Computed values

Compound  Symmetry  System  Theory  Remark  Result  observed
WC-type zirconium monotelluride  -  -  r²SCAN  -  E$_{form}$ -1.04 eV per atom  -
MnFe$_{4}$  Fmmm  -  r²SCAN  -  E$_{form}$ 0.09 eV per atom  -
Pd3Au7  C2/m  -  derived from r2SCAN and from the RPA on formation and cohesion (on r2SCAN's orbitals)  -  absolute difference between the RPA and DFT formation energies 0.006 eV per atom  -
Li$_{2}$CaI$_{4}$  C2/m  -  diffusion Monte Carlo on cohesion (with LDA's fixed nodes, against r2SCAN+rVV10)  -  DMC correction to the cohesive energy -0.05 eV per atom  -
Na$_{4}$SnO$_{3}$  Cc  -  HSE  -  computed bandgap 2.62 eV  -
dihydroxyaluminum sodium carbonate (NaAl(CO$_{3}$)(OH)$_{2}$)  Imma  -  diffusion Monte Carlo on cohesion (with LDA's fixed nodes, against r2SCAN)  -  DMC correction to the cohesive energy -0.02 eV per atom  -
(21$\bar{3}$0) TaAg$_{2}$ surface  P6/mmm  -  r²SCAN  -  E$_{vac}$ − E$_{F}$ 4.91 eV  -
Li$_{4}$Fe$_{3}$GaO$_{8}$  R$\bar{3}$m  -  r2SCANh  -  atomic volume 8.9 Å^3/atom  -
(10$\bar{1}$0) Mn$_{3}$N surface  P6$_{3}$22  -  r2SCAN+rVV10  -  E$_{vac}$ − E$_{F}$ 3.48 eV  -
Tl$_{2}$HgSiTe$_{4}$  I$\bar{4}$2m  -  GW (G₀W₀@r2SCAN)  -  computed bandgap 1.10 eV  -
CrTa$_{2}$S$_{6}$  P$\bar{3}$1m  -  r²SCAN  -  volumetric mass density 5.81 g/cc; energy relative to competing phases 96 meV per atom; cohesive energy (E$_{coh}$) 5.15 eV per atom; N(E$_{F}$) 0.18 per eV per atom  -
PrRhIn  P$\bar{6}$2m  -  r²SCAN  4f moments left out  magnetic moment per atom 0.00 μB per atom  -
BaSrSiS$_{4}$  P2$_{1}$/m  -  r2SCAN+rVV10  -  atomic volume 25.4 Å^3/atom  -
Sr$_{2}$SiS$_{4}$  P2$_{1}$/m  -  HSE  -  computed direct gap E$_{g}$^dir 4.17 eV  band gap 4.35 eV (monoclinic P21/m, powder, diffuse reflectance)
Mn$_{3}$Co$_{4}$Si  Im$\bar{3}$m  -  r²SCAN  -  magnetic moment per atom 1.63 μB per atom  -
ZrRh$_{3}$Ge$_{2}$  P6$_{3}$/mmc  -  r²SCAN  -  E$_{form}$ -0.81 eV per atom  -
A-type lanthanum oxide  -  -  r2SCAN+rVV10  -  bulk elastic modulus 125 GPa  bulk modulus 102 GPa (powder, high-pressure X-ray diffraction)
YHfF$_{7}$  P2$_{1}$  -  r²SCAN  -  volumetric mass density 4.81 g/cc; energy relative to competing phases 14 meV per atom; cohesive energy (E$_{coh}$) 6.09 eV per atom  -
CuBe$_{2}$GaS$_{4}$  I$\bar{4}$2m  -  HSE  -  computed bandgap 3.41 eV  -
Ra4Ta4O11  P4/mmm  (001) surface  r²SCAN  -  E$_{vac}$ − E$_{F}$ 1.61 eV  -
Cs$_{3}$OBr  P6$_{3}$/mmc  -  HSE  -  computed direct gap E$_{g}$^dir 2.88 eV  -
Cs$_{5}$AgO$_{2}$Te  P4/mmm  -  r²SCAN  -  magnetic moment per atom 0.00 μB per atom  -
Ta4Cr3Os  Pmmm  no spin  r²SCAN  -  computed bandgap 0.00 eV  -
TiV$_{2}$O$_{4}$  C2/m  -  r2SCAN+U  -  shear modulus G 86 GPa; Young's modulus 219 GPa  -
Pb4SeS3  R-3m  -  derived from G₀W₀@HSE06  -  G0W0 correction to the HSE06 band gap 0.26 eV  -
Fe$_{5}$SiB$_{2}$  I4/mcm  double counting: fixed, bands: r2scan, kelvin: 600  r2SCAN+DMFT at 600 K with a fixed double counting, paramagnetic  -  DMFT bandgap E$_{g}$ in the PM phase 0.0 eV; largest long-lived local moment along one axis in paramagnetic DMFT 0.78 Bohr magnetons; largest single-axis instantaneous local moment from dynamical mean-field theory 1.88 Bohr magnetons  Fe5SiB2 (I4/mcm): band gap 0 eV (metallic, no gap)
CaAl$_{2}$Ge$_{2}$O$_{8}$  P$\bar{3}$  -  AFQMC on cohesion (with the RPA's size correction)  -  E$_{coh}$ (AFQMC) 5.705 eV per atom; correlation fraction of the cohesive energy (E$_{coh}$^corr/E$_{coh}$) 33 %  -
(111) Hg$_{4}$SiS$_{6}$ surface  Cc  -  r²SCAN  perhaps lowered by a distortion  surface energy 0.26 J/m2  -
Ir$_{3}$Si$_{2}$  P$\bar{3}$m1  -  r²SCAN  -  shear modulus G 113 GPa; Young's modulus 298 GPa  -
ZnCrO(PO$_{4}$)  C2/c  -  HSE  -  max. atomic moment 2.37 Bohr magnetons; J$_{s}$ 0.00 T; energy advantage of parallel spin alignment over the best alternative arrangement -18 meV per magnetic atom  -
CaCo$_{2}$H$_{6}$  P6/mmm  -  r²SCAN  -  atomic volume 7.9 Å^3/atom  -
Ti$_{5}$NbC$_{3}$  C2/m  -  r²SCAN  -  atomic volume 13.3 Å^3/atom  -